BaSi2 (P6/mmm), +0.5% uniaxial strain along [1-100] by MACE-MPA-0 (machine-learned potential) => V/N 25.7 Å^3/atom [expt.: unstrained BaSi2 (P6/mmm): volume = 26.87 Å³/atom (diffraction)]
Cu2Sb (P4/nmm) by DFT (PBE) (remark: doubtful) => V/N 16.6 Å^3/atom [expt.: volume = 16.28 Å³/atom (diffraction)]
K2PtSeS (Pmmm) by DFT-LDA => V/N 23.9 Å^3/atom
O9Sr3Ti2Zr (#123) by DFT (PBE) => V/N 13.0 Å^3/atom